First-principles data

W4Ti (R-3m) by WC -> computed electronic band gap 0.00 eV
alpha-B (R-3m), -0.8% biaxial strain in the (10-10) plane by DFT (PBEsol) -> computed electronic band gap 1.30 eV; vs observed: unstrained B (phase not stated): band gap = 1.6 eV
B2NP (P-4m2) by HSE06@PBE -> computed electronic band gap 1.37 eV
Na2HgO2 (I4/mmm), -4.5% biaxial strain parallel to (001) by DFT (PBE) -> computed electronic band gap 1.61 eV
zinc-blende GaAs, -1.2% [110] uniaxial strain by DFT (PBEsol) -> computed electronic band gap 0.39 eV; vs observed: unstrained GaAs (zincblende, F-43m): band gap = 1.43 eV
CsAu (Pm-3m), (110) plane strained biaxially by +2.4%, remaining dimensions unchanged by HSE06@PBE -> computed electronic band gap 1.06 eV; vs observed: unstrained CsAu (Pm-3m): band gap = 2.5 eV
BeZnSe2 (R3m) by PBE0@PBE -> computed electronic band gap 4.06 eV
AlB2-type NbB2 (P6/mmm), -2% [11-20] uniaxial strain by DFT (PBE) -> computed electronic band gap 0.00 eV; vs observed: unstrained NbB2 (AlB2 type, P6/mmm): band gap = 0 eV (a metal, no gap)
Ga3Ni2 (P-3m1) by r2SCAN meta-GGA -> computed electronic band gap 0.00 eV
GaBP2 (R3m) by PBE+D3(BJ) -> computed electronic band gap 0.37 eV
rock-salt NaF (Fm-3m) by PBE0@PBE -> computed electronic band gap 9.29 eV; vs observed: band gap = 11.0 eV
tetragonal PtS, (001) plane strained biaxially by -4.5%, remaining dimensions unchanged by DFT (PBE) -> computed electronic band gap 0.51 eV; vs observed: unstrained PtS (P42/mmc): band gap = 1.4 eV (powder, diffuse reflectance)